HSE06 run on AlFeO2Sr6 in Fm-3m, -1% uniaxial deformation along [111] finished: computed band gap = 0.00 eV
rMS-RPBEl run on Zr6C2B in P-31m finished: cell volume per atom = 18.0 Å³ per atom
r2SCAN run on InSSe2Y in Cc finished: direction-averaged hole mass mh (harmonic mean) = 0.558 mₑ, maximum zone-centre vibrational frequency of the computational cell = 306.2 1/cm, YInSe3–YInS3 mixing energy (R3c endmembers as reference) = 1.494 meV/atom
r2SCAN run on Ag3Ba2P in Pmm2 finished: cell volume per atom = 28.2 Å³ per atom
vdW-DF-cx run on CuIrPt2 in Pmmm finished: N(E) within ~0.2 eV of EF = 1.116 states/eV per atom, mean Fermi velocity ⟨vF⟩ = 2.792 10⁵ m/s
r2SCAN run on Al3P4Tl in P3m1 finished: formation energy from the elements = -0.48 eV/atom
vdW-DF run on Al3BP4 in P-4m2, in the unit cell of Ga3BP4 finished: computed band gap = 1.15 eV
PBEsol run on MnRhTe in F-43m finished: bulk modulus = 128 GPa
MACE-MPA-0 (machine-learned potential) run on BaCu2Si2Sr in P-3m1 finished: formation energy from the elements = -0.30 eV/atom
r2SCAN run on GaInP2 in R3m (remark: without LO-TO splitting) finished: highest Γ-point phonon frequency = 372 1/cm [measured: GaInP2 (alloy, F-43m): highest zone-centre phonon 372 cm⁻¹ (infrared transmission)]
WC run on La4SeO3 in Pm-3m finished: cell volume per atom = 20.1 Å³ per atom
PET-OMAD-S (machine-learned potential) run on YVO4 in P4/nbm (remark: without LO-TO splitting) finished: highest Γ-point phonon frequency = 789 1/cm [measured: YVO4 (I41/amd): highest zone-centre phonon 892 cm⁻¹ (Raman scattering)]